First-principles data

## Cu2ZnSnS4 (I-4), germanium-for-zinc substitution (GeZn), 1 in 4
r2SCAN results
lattice constant a: 5.439 Å
lattice constant c: 10.96 Å
average distance from the dopant site to its 4 nearest neighbors: 2.574 Å
relative change in volume per atom: 2.234 %

## LiGeSe2 (P-1)
PBEsol results
lattice constant a: 6.688 Å
unit-cell edge length b: 8.597 Å
lattice constant c: 10.55 Å
measured: a = 6.773, b = 8.68, c = 10.63 Å (single crystal, 296 K, single-crystal X-ray diffraction, on the paper's own axes)

## Pd3AuSn2Sb6 (R-3)
r2SCAN results
lattice constant a: 9.311 Å
lattice constant c: 11.38 Å

## Ca3Au8Sn3 (P-1)
r2SCAN results
lattice constant a: 4.649 Å
unit-cell edge length b: 8.714 Å
lattice constant c: 8.773 Å

## Ga7P4AsSb2 (Cm)
r2SCAN results
lattice constant a: 17.43 Å
unit-cell edge length b: 4.013 Å
lattice constant c: 9.839 Å

## ScAl2N3 (Cm), carbon-for-nitrogen substitution (CN) (site 2 of 6), 5.56% C
r2SCAN results
lattice constant a: 11.72 Å
unit-cell edge length b: 3.260 Å
lattice constant c: 7.590 Å
average distance from the dopant site to its 4 nearest neighbors: 2.043 Å
relative change in volume per atom: 0.907 %

## Fe4CoNi11 (P4/mmm), copper-for-iron substitution (CuFe) (site 3 of 3), 12.5% Cu
PBEsol results
lattice constant a: 3.487 Å
lattice constant c: 13.96 Å
average distance from the dopant site to its 12 nearest neighbors: 2.474 Å
relative change in volume per atom: 0.085 %

## IrZn8, thin (100)-oriented layer, about 8 Å thick ({110} on the underlying cubic axes)
PBEsol results
lattice constant a: 3.719 Å
unit-cell edge length b: 8.134 Å
avg. NN distance r_NN: 2.594 Å
thickness t measured between outermost atomic centres: 6.828 Å

## ordered Zr0.5Ti0.5I2, tantalum-for-zirconium substitution (TaZr) in a sheet, 1 in 6
PBEsol results
lattice constant a: 3.678 Å
unit-cell edge length b: 6.625 Å
thickness t measured between outermost atomic centres: 4.219 Å
average distance from the dopant site to its 8 nearest neighbors: 2.873 Å
relative variation of the area per atom: -0.663 %

## vysotskite (PdS) (P42/m), In substituting for Pd (site 2 of 3), 1 in 16
r2SCAN results
lattice constant a: 6.557 Å
lattice constant c: 6.614 Å
average distance from the dopant site to its 4 nearest neighbors: 2.581 Å
relative change in volume per atom: 2.251 %

## NaCl-type GaN, aluminum-for-gallium substitution (AlGa), 3.7% Al
HSE06 results
lattice constant a: 4.203 Å
average distance from the dopant site to its 6 nearest neighbors: 2.066 Å
relative change in volume per atom: -0.431 %

## LaSc2Ga4 (Immm)
r2SCAN results
lattice constant a: 4.087 Å
unit-cell edge length b: 4.227 Å
lattice constant c: 17.63 Å
density: 5.536 g/cm^3
avg. NN distance r_NN: 2.692 Å
shortest interatomic contact: 2.502 Å

## RaSb2O6 (P-31m), Sn substituting for Sb, 1 in 12
r2SCAN results
lattice constant a: 5.355 Å
lattice constant c: 5.961 Å
average distance from the dopant site to its 6 nearest neighbors: 2.062 Å
relative change in volume per atom: 0.094 %

## wurtzite BN, nickel-for-boron substitution (NiB), 1 in 36
HSE06 results
lattice constant a: 2.553 Å
lattice constant c: 4.217 Å
average distance from the dopant site to its 4 nearest neighbors: 1.785 Å
relative change in volume per atom: 2.078 %

## RuGa (P4/mmm), under -1.5% of biaxial strain in the (001) plane
PBEsol results
lattice constant a: 2.946 Å
lattice constant c: 3.041 Å

## CaMgZn2Al (I-4m2)
r2SCAN results
lattice constant a: 4.259 Å
lattice constant c: 11.35 Å
density: 3.585 g/cm^3
avg. NN distance r_NN: 2.699 Å
shortest interatomic contact: 2.451 Å

## TlGeI3 (Pnma), lead-for-thallium substitution (PbTl), 1 in 8
r2SCAN results
lattice constant a: 10.44 Å
unit-cell edge length b: 4.460 Å
lattice constant c: 16.19 Å
average distance from the dopant site to its 8 nearest neighbors: 3.586 Å
relative change in volume per atom: 0.386 %

## Ta5Ru3 (P4/mmm), scandium-for-tantalum substitution (ScTa) (site 3 of 3), 1 in 20
r2SCAN results
lattice constant a: 3.161 Å
lattice constant c: 13.10 Å
average distance from the dopant site to its 14 nearest neighbors: 2.981 Å
relative change in volume per atom: 0.378 %

## Ag2HgSnSe2Te2 (C2), Cd substituting for Ag, 1 in 8
r2SCAN results
lattice constant a: 13.99 Å
unit-cell edge length b: 6.328 Å
lattice constant c: 6.306 Å
average distance from the dopant site to its 4 nearest neighbors: 2.759 Å
relative change in volume per atom: 1.290 %

## Sc2S3 (C2/c), Te substituting for S (site 1 of 2), 1 in 30
HSE06 results
lattice constant a: 6.554 Å
unit-cell edge length b: 10.99 Å
lattice constant c: 6.393 Å
average distance from the dopant site to its 4 nearest neighbors: 2.785 Å
relative change in volume per atom: 1.756 %

## MoSi2-type Au2Al (I4/mmm), lithium-for-aluminum substitution (LiAl), 1 in 9
r2SCAN results
lattice constant a: 3.287 Å
lattice constant c: 9.052 Å
average distance from the dopant site to its 14 nearest neighbors: 2.917 Å
relative change in volume per atom: -0.482 %

## MgHfZr6 (P4/mmm), yttrium-for-zirconium substitution (YZr) (next to 4 Hf and 8 Zr), 1 in 24
r2SCAN results
lattice constant a: 4.523 Å
lattice constant c: 9.033 Å
average distance from the dopant site to its 12 nearest neighbors: 3.237 Å
relative change in volume per atom: 0.912 %

## Mg9Si5 (P63/m), manganese-for-silicon substitution (MnSi) (site 3 of 3), 1 in 10
r2SCAN results
lattice constant a: 7.281 Å
lattice constant c: 11.89 Å
average distance from the dopant site to its 9 nearest neighbors: 2.929 Å
relative change in volume per atom: 0.603 %

## Ti2TaCo3 (P4/mmm), hafnium-for-titanium substitution (HfTi), 1 in 8
PBEsol results
lattice constant a: 2.894 Å
lattice constant c: 9.398 Å
average distance from the dopant site to its 8 nearest neighbors: 2.568 Å
relative change in volume per atom: 1.668 %

## Ga3AlN3P (R3m), arsenic-for-nitrogen substitution (AsN), 1 in 12
r2SCAN results
lattice constant a: 6.757 Å
lattice constant c: 8.334 Å
average distance from the dopant site to its 4 nearest neighbors: 2.367 Å
relative change in volume per atom: 4.460 %

## LaFeAl11 (P-1)
r2SCAN results
lattice constant a: 5.157 Å
unit-cell edge length b: 6.796 Å
lattice constant c: 7.162 Å

## stannite-type Cu2HgGeS4, titanium-for-mercury substitution (TiHg), 1 in 5
r2SCAN results
lattice constant a: 5.484 Å
lattice constant c: 10.52 Å
average distance from the dopant site to its 4 nearest neighbors: 2.348 Å
relative change in volume per atom: -0.610 %

## infinite-layer SrCuO2 (P4/mmm), Mo substituting for Sr, 1 in 8
r2SCAN results
lattice constant a: 3.915 Å
lattice constant c: 3.331 Å
average distance from the dopant site to its 8 nearest neighbors: 2.240 Å
relative change in volume per atom: -2.924 %

## Sc2Se3 (C2/c)
r2SCAN results
lattice constant a: 6.746 Å
unit-cell edge length b: 11.49 Å
lattice constant c: 6.637 Å

## Zn2Sn2NAs3 (C2), germanium-for-arsenic substitution (GeAs) (site 1 of 2), 1 in 12
r2SCAN results
lattice constant a: 12.25 Å
unit-cell edge length b: 5.654 Å
lattice constant c: 5.583 Å
average distance from the dopant site to its 4 nearest neighbors: 2.594 Å
relative change in volume per atom: 0.134 %

## SrSiS3 (Pm-3m)
r2SCAN results
lattice constant a: 4.654 Å
density: 3.491 g/cm^3
avg. NN distance r_NN: 2.520 Å
mean separation ⟨d⟩ between silicon and its 6 closest neighbors: 2.327 Å

## CdBr2, thallium-for-cadmium substitution (TlCd) in a sheet, 1 in 12
HSE06 results
lattice constant a: 4.058 Å
thickness t measured between outermost atomic centres: 3.188 Å
average distance from the dopant site to its 6 nearest neighbors: 2.965 Å
relative variation of the area per atom: 1.214 %